Within r2SCAN, monoclinic Sc5Zr4N10 [C2/m] is found to have a V/N of 12 Å³/atom.
triclinic BaY2Si2O7F2 [P-1] was studied in r2SCAN, where its V/N equals 13 Å³/atom. In experiments on it, the volume is 13.37 Å³/atom (293 K, diffraction).
monoclinic BiIn3S6 [P21/m] was studied in r²SCAN+rVV10, where its V/N equals 23 Å³/atom.
Within r2SCAN, a configurationally random alloy of Sn0.133Zn0.867S [F-43m] (remark: The cell didn't keep the structure that is given, since its atoms moved up to 1.1 Å from their sites, so its values are those of a distorted form) is found to have a V/N of 21 Å³/atom.